Computed values

formula, symmetry, observed, theory, lattice constant a [Å], lattice constant c [Å], density [g/cm³], mean distance to the nearest neighbour [Å]
hexagonal KNbS2, P63/mmc, "a = 3.345, c = 16.22 Å (diffraction)", DFT-PBEsol, 3.419, 15.43, 4.170, 2.635